We ran DFT-PBE on Ta2NbMoCo8 [P3m1] (+0.8% biaxial strain in the (0001) plane) and found that its unit-cell edge length a is 4.787 Å, its c lattice constant is 7.654 Å, its mass per unit volume is 11.18 g cm⁻³, its nearest-neighbor distance averaged over all atoms is 2.483 Å, its minimum first-shell distance around Nb is 2.773 Å and its first-shell Nb bond distance (max.) is 2.969 Å.
We ran SevenNet-l3i5 (machine-learned potential) on tetragonal NbPbSr₂O₆ [P4/mmm, no. 123] and found that its softest optical mode frequency at q = 0 (negative if unstable) is -155.5 1/cm.
We ran DFT-r2SCAN on orthorhombic FeOF [Pmn2₁, no. 31] (-3.6% (001) biaxial strain) and found that its unit-cell edge length a is 2.905 Å, its lattice constant b is 4.465 Å, its c lattice constant is 4.884 Å, its mass per unit volume is 4.763 g cm⁻³, its nearest-neighbor distance averaged over all atoms is 1.916 Å and its minimum first-shell distance around O is 1.845 Å. In experiments on unstrained FeOF (rutile, P42/mnm), the density is 4.58 g/cm³ (X-ray density, X-ray cell).
When hexagonal MnWP₂Br₂ [P6̄m2, no. 187] is calculated with DFT-PBEsol, the electronic density of states near the Fermi level (within about 0.2 eV) is 0.385 states/eV per atom, the degree of spin polarisation around E_F is -40.25 % and the largest on-site spin moment is 4.227 μ_B.
We ran DFT-PBEsol on a sheet of VSe₂ and found that its net spin moment is 0.33 Bohr magnetons per atom.
When hexagonal NbCa₃CAs₂ [P6̄m2, no. 187] is calculated with DFT-r2SCAN, the electronic density of states near the Fermi level (within about 0.2 eV) is 0.560 states/eV per atom.
When monoclinic PdPtSe₃S [P2₁, no. 4] (uniaxial strain ∥ [010]: -1.5%) is calculated with rev-vdW-DF2, the unit-cell edge length a is 5.815 Å, the lattice constant b is 5.592 Å, the c lattice constant is 8.020 Å, the mass per unit volume is 7.266 g cm⁻³, the nearest-neighbor distance averaged over all atoms is 2.375 Å and the minimum first-shell distance around Pd is 2.440 Å.
When tetragonal InGe₂TaO₆ [P4/mmm, no. 123] is calculated with MACE-MPA-0 (machine-learned potential), the formation enthalpy is -1.62 eV per atom.
When tetragonal PbInO₂ [P4/mmm, no. 123] is calculated with revPBE+D3(BJ), the mean atomic volume is 16.5 Å³/atom.
We ran MACE-MPA-0 (machine-learned potential) on HfZr2S6 [I4/mmm] (remark: without LO-TO splitting) and found that its highest Γ-point phonon frequency is 280 1/cm.
When hexagonal AgCl [P6₃/mmc, no. 194] is calculated with DFT-PBE, the formation enthalpy is -0.51 eV per atom. In the lab, AgCl (Fm-3m) shows a formation enthalpy of -30.4 kcal/mol (298 K).
We ran DFT-r2SCAN on wolframite-type WFeO₄ (spin polarization neglected) (remark: doubtful: so small a gap may close between the k-points) and found that its computed energy band gap is 0.02 eV.
When orthorhombic MoGeSi [Cmmm, no. 65] (uniaxial strain ∥ [001]: +2.4%) is calculated with DFT-PBE, the first-shell Si bond distance (max.) is 2.755 Å and the ⟨ε_⊥⟩ is -0.309 %.
When rhombohedral AlInN₂ [R3m, no. 160] is calculated with PET-OMat-S (machine-learned potential) (remark: without LO-TO splitting), the highest Γ-point phonon frequency is 703 1/cm.
When NiAs-type NiS (uniaxial strain ∥ [11̄00]: +2%) is calculated with SevenNet-l3i5 (machine-learned potential), the mean atomic volume is 13.3 Å³/atom. When unstrained NiS (P63/mmc) is measured, the volume is 13.71 Å³/atom (300 K, diffraction).
When rhombohedral In₂TeS [R3̄m, no. 166] is calculated with DFT-r2SCAN, the electronic density of states near the Fermi level (within about 0.2 eV) is 0.483 states/eV per atom and the average Fermi velocity is 6.973 10⁵ m/s.
We ran DFT-PBEsol on rhombohedral K₂O₆BrCl [R3m, no. 160] (uniaxial strain ∥ [11̄00]: +1.2%) and found that its m_e* is 0.98 m_0.
We ran MACE-MPA-0 (machine-learned potential) on a sheet of BiSbSe2Te (+3% biaxial strain in its plane) (remark: without LO-TO splitting) and found that its highest Γ-point phonon frequency is 185 1/cm.
When rhombohedral ReSSe [R3m, no. 160] is calculated with DFT (LDA), the computed energy band gap is 0.00 eV. In the lab, ReSSe (alloy, P-1) shows an optical gap of 1.39 eV (exciton peak in optical absorption).
When a sheet of PtZrSe₂Te₂ (strained -1.5% along both in-plane axes) is calculated with PET-OMAD-S (machine-learned potential), the E_strained − E_unstrained is 3.672 meV/atom and the avg. in-plane σ_2D (tension > 0) is -1.026 N/m.
When rhombohedral Cr₂Pb₃O₆ [R3̄c, no. 167] is calculated with DFT-r2SCAN, the largest on-site spin moment is 2.830 μ_B.
We ran DFT-PBEsol on orthorhombic PtTiSi [Pnma, no. 62] and found that its mean atomic volume is 14.5 Å³/atom.
We ran MACE-MPA-0 (machine-learned potential) on CuPt-ordered GaAlAs2 [R3m] and found that its formation enthalpy is -0.42 eV per atom.
When monoclinic BiSbS₃ [C2, no. 5] is calculated with DFT-PBEsol, the S-site bond distance averaged over the first neighbor shell is 2.703 Å.
When cubic SnAg₂Zn [Fm3̄m, no. 225] is calculated with SevenNet-l3i5 (machine-learned potential), the mean atomic volume is 19.5 Å³/atom.
When Si3GeO8 [Pmmm] is calculated with PBE0@PBE, the computed energy band gap is 6.88 eV.
We ran MACE-MPA-0 (machine-learned potential) on α-Mg (uniaxial strain ∥ [112̄0]: +1.5%) and found that its mean atomic volume is 22.9 Å³/atom. In the lab, unstrained Mg (P63/mmc) shows a volume of 23.24 Å³/atom (diffraction).
When cubic SnSi₃C₄ [P4̄3m, no. 215] (at 8 GPa) is calculated with DFT-PBE, the computed min. direct gap is 1.862 eV.
We ran DFT-PBE on tetragonal Al₂FeLa₃O₉ [P4/mmm, no. 123] (uniaxial strain ∥ [001]: +3%) and found that its ⟨ε_⊥⟩ is -0.508 %.
When a sheet of Al₄TeSe₂S (+4% in-plane uniaxial strain perpendicular to the shortest lattice vector) is calculated with PBE0@PBE (remark: doubtful), the E_vac − E_VBM is 6.06 eV.
When a sheet of As2Se3 (+1.2% uniaxial strain in its plane, at right angles to a shortest lattice vector) is calculated with DFT-PBE, the unit-cell edge length a is 3.769 Å, the lattice constant b is 9.824 Å, the nearest-neighbor distance averaged over all atoms is 2.520 Å, the vertical distance between the top and bottom atoms is 5.740 Å, the minimum first-shell distance around Se is 2.431 Å and the first-shell Se bond distance (max.) is 2.827 Å.
We ran DFT-PBE on SnSi4 [Cm] (+1% biaxial strain in the (010) plane, other dimensions held) and found that its nearest-neighbor distance averaged over all atoms is 2.427 Å, its minimum first-shell distance around Sn is 2.576 Å and its first-shell Sn bond distance (max.) is 2.641 Å.